Simulation summary

Formula & Symmetry & Case & Functional & Remark & Result & measured \\
\hline
CoRuTaTi & P4mm & - & DFT-PBE & - & lowest optical phonon at the zone centre (negative if imaginary) 127.2 cm⁻¹ & - \\
Al$_{12}$Mo$_{2}$NbTa & Pmmm & point defect Ni$_\text{Al}$ (site 2 of 6), doped with 4.17% nickel & DFT-PBEsol & - & density of states within about 0.4 eV of the Fermi level 0.352 states/eV per atom & - \\
HfSiC$_{2}$ & R3m & point defect Bi$_\text{Hf}$, (0001) biaxial strain ε$_{∥}$ = +2.25% (ordered-cell indexing), 1 of 7 sublattice sites & DFT (LDA) & doubtful: it includes the strain energy of another functional's geometry & substitution energy 4.04 eV & - \\
Al$_{2}$Y$_{2}$GeSi & C2/m & - & DFT (r2SCAN) & - & density of states within about 0.4 eV of the Fermi level 0.282 states/eV per atom & - \\
Ge$_{6}$Si & C2/m & point defect Al$_\text{Ge}$ (site 3 of 6), 1 of 36 replaced & DFT (r2SCAN) & doubtful & substitution energy 0.25 eV & - \\
wurtzite HgSe & - & - & DFT (r2SCAN) & - & volume 29.7 Å³ per atom & HgSe (F-43m): volume 28.15 Å³/atom (diffraction) \\
ordered Mg$_{0.25}$Cd$_{0.75}$O & P3m1 & - & SevenNet-0 (machine-learned potential) & doubtful: the cell and its end members may not have kept one structure & energy of mixing from CdO and MgO in the P63mc structure 28.95 meV/atom & - \\
TiTaGe2 & Amm2 & (010) surface, 7.5 Å film & DFT-PBE & doubtful: it includes the strain energy of another functional's geometry & surface energy 1.65 J/m² & - \\
Al$_{2}$Ga$_{3}$In$_{3}$P$_{8}$ & C2 & - & DFT-PBEsol & doubtful: it includes the strain energy of another functional's geometry & energy of formation -0.36 eV per atom & - \\
Sn$_{2}$GeZnO$_{4}$ & Pm & - & vdW-DF-cx & - & hole mass (harmonic mean over directions) 0.584 m_e & - \\
Sn5Si3 & P-43m & - & optB88-vdW & - & energy of formation 0.15 eV per atom & - \\
Ni3Zn2Al & P4/mmm & - & MACE-MPA-0 (machine-learned potential) & - & energy of formation -0.39 eV per atom & - \\
AlIn$_{4}$P$_{3}$SbAs & Pm & - & DFT (LDA) & - & volume 26.0 Å³ per atom & - \\
GaAuMg$_{2}$Li$_{4}$(11-20) slab & R3m & 9.2 Å thick film & DFT-PBE & - & surface energy 0.74 J/m² & - \\
θ-TaN & P-6m2 & (11-20) surface, 8.9 Å film & rev-vdW-DF2 & - & work function 4.69 eV & TaN (phase not stated): work function 4.3 eV (film, approximate, gate metal) \\
LiNH2O3 & P21/c & sheet, 1 layer & PBEsol+D3(BJ) & - & electron affinity 3.70 eV & - \\
ordered Mg$_{0.5}$Zn$_{0.5}$Se(11-20) slab & R3m & 6.1 Å thick film & DFT-PBEsol & - & ionization potential 5.82 eV & - \\
Cd2SbTaAs4 & Pmm2 & Se substituting for As (next to 2 Cd and 2 Sb), 1 in 16 & DFT-PBEsol & - & substitution energy -0.67 eV & - \\
ZnSiN$_{2}$(11-20) slab & P3m1 & 6.1 Å thick film & revPBE+D3(BJ) & - & electron affinity 3.88 eV & - \\
TiZrS$_{2}$Se$_{2}$ & P-3m1 & point defect V$_\text{Ti}^{×}$, 24-atom cell, chemical potentials of the pure elements & PBE+D3(BJ) & - & defect formation energy 7.23 eV & - \\
orthorhombic InS(001) slab & Pnnm & 5.9 Å thick film & r2SCAN+D4 & - & electron affinity 4.70 eV & - \\
SnCa$_{2}$O$_{4}$(010) slab & Pbam & 9.7 Å thick film & rigid-ion Morse (force field) & - & surface energy 1.49 J/m² & - \\
marcasite FeTe$_{2}$(001) slab & - & 9.7 Å thick film & DFT (r2SCAN) & doubtful & electron affinity 4.80 eV & - \\
Ge$_{2}$Sb$_{2}$S$_{5}$ & P-3m1 & atomically thin sheet, layer count 1 & rev-vdW-DF2 & - & cleavage energy 0.31 J/m² & - \\